WSeTe (space group P1) by rev-vdW-DF2 -> unit-cell edge length a 6.776 angstrom, lattice parameter b 6.994 angstrom, cell length c 7.642 angstrom, volumetric mass density 8.990 g/cm3, mean nearest-neighbour (NN) spacing 2.625 angstrom
TiSeO5 (space group #15) by r²SCAN -> average distance from the Ti site to its 6 nearest neighbors 1.968 angstrom
B11 TiAu (space group P4/nmm), -1.5% biaxial strain in the (110) plane by r²SCAN -> volume per atom 16.5 Å^3/atom [experiment: unstrained TiAu (Pm-3m): volume = 17.23 Å³/atom (diffraction)]
Lu4CGa2 (space group #139) by mBEEF -> volume per atom 21.6 Å^3/atom
Pb3HgTe4 (space group #123), pressure: 8 GPa by SCAN (remark: doubtful) -> n at 589 nm 4.039
Co4AgFe (space group Pmm2) by LDA -> volume per atom 11.3 Å^3/atom
Hf5Os4Co (space group #123), under biaxial strain of +3% in the (001) plane, other dimensions fixed by PBEsol+SOC (remark: doubtful) -> DOS near E_F (about ±0.2 eV) 0.359 states/eV per atom
Mn4Fe4Ni (space group #139) by MEAM (force field) (remark: without LO-TO splitting) -> top zone-centre optical mode 262 1/cm
C3H5AuClN (space group #11), pressure: 4 GPa by HSE06+D3 -> volume per atom 10.3 Å^3/atom
Pb2TeSe (space group #123) by LDA -> DOS near E_F (about ±0.2 eV) 0.718 states/eV per atom
L10 FePt, pressure: 4 GPa by PBEsol+SOC -> calculated energy gap 0.00 eV
Cu4Zn2SiGeSe6Te2 (space group Pm), +5.4% shear strain between [010] and [100] by r²SCAN -> ΔE vs. the undeformed cell 7.000 meV atom⁻¹, shear component of the stress tensor 1.815 GPa